Simulation summary

According to PBEsol, ScAl3O6 in P-6m2 (remark: without LO-TO splitting) has a top optical phonon of 881 cm-1.
According to PET-OMat-S (machine-learned potential), Na2Pt3Se4 in Fmmm, orthorhombic (remark: doubtful: it relaxed to a cell whose proportions differ from the given one's by over 8%; without LO-TO splitting) has a top optical phonon of 231 cm-1.
At the PBEsol level, Ag2AsGaO4 in P-3m1, trigonal shows a volume of 12.9 Å³/atom.
At the HSE06 level, Hg3ZnSTe3 in Amm2, orthorhombic shows an energy of formation of -0.32 eV/atom.
According to rVV10, HfZrTi2S8 in P3m1, trigonal (-3% strain along the [11-20] axis, no transverse cell relaxation) has a lowest optical phonon at the zone centre (negative if imaginary) of -28.00 cm⁻¹.
According to PET-MAD-S 1.6+D3(BJ) (machine-learned potential), In2Ga6Se7S in P3m1, trigonal has a shear modulus (Hill average) of 19.48 GPa, a Young's modulus (Hill average) of 49.02 GPa, an elastic constant C11 of 91.65 GPa, an elastic constant C12 of 26.23 GPa, an elastic constant C13 of 11.00 GPa and an elastic constant C33 of 46.31 GPa.
At the PBEsol level, B2 NiMn in Pm-3m, cubic (+3% axial strain in the [111] direction) shows a net moment of 2.15 μB/atom.
According to HSE06, CaNiIn2 in Cmcm, orthorhombic has an energy of formation of -0.43 eV/atom.
At the r2SCAN level, PdCuSc2 in Fm-3m (on the lattice of PdCuAl2) shows a density of states within about 0.2 eV of the Fermi level of 0.595 states/eV per atom and a mean Fermi velocity of 5.581 10⁵ m/s.
At the PET-MAD-S 1.6 (machine-learned potential) level, CuAg in P4/nmm, tetragonal shows a volume of 14.4 Å³/atom.
According to PET-OMat-S (machine-learned potential), Y4FeRuNi2 in I4/mmm, tetragonal has a transverse speed of sound in a polycrystal of 2.272 km/s and an elastic Debye temperature of 281.7 K.
According to M06, Ba2SrAs2 in P-3m1 (+0.75% biaxial strain in the (0001) plane) has a calculated smallest direct gap of 1.696 eV.
According to PBEsol, gallium phosphide in Pa-3, cubic has a lowest optical phonon at the zone centre (negative if imaginary) of 82.61 cm⁻¹, a mean lattice thermal conductivity at 300 K of 29.85 W/(m K) and a mean lattice thermal conductivity at 300 K with a single isotope of each element of 30.64 W/(m K). As measured, GaP (cubic, F-43m) has a thermal conductivity of 0.77 W/(cm K), or 77 W/(m K) (300 K).
According to PET-OMAD-S (machine-learned potential), low quartz (silica) (biaxial ε∥ = +2%, (0001) plane) has an energy relative to the unstrained cell of 2.615 meV/atom and a mean in-plane stress, positive in tension of 1.550 GPa.
According to r2SCAN, strontium hafnate in R3c, rhombohedral (with the lattice vectors of SrTiO3) has a calculated smallest direct gap of 4.990 eV. As measured, SrHfO3 (Pnma) has a band gap of 6.1 eV (film, spectroscopic ellipsometry).
At the r2SCAN level, CoPdNi2 in R3m, rhombohedral (biaxial ε∥ = +1.2%, (0001) plane) shows a volume of 12.0 Å³/atom.